compound & symmetry & case & functional & calculated largest spacing between adjacent energy levels near the Fermi level [eV] & calculated HOMO-LUMO energy gap ΔEHL [eV] & experiment \\
\hline
ilmenite-type ZnSnO3 & R-3 & Ga substituting for Zn, 1 in 8 & PBEsol+D3 & 1.242 & 0.000 & undoped ZnSnO3 (R-3): band gap = 3.7 eV (powder, optical absorption) \\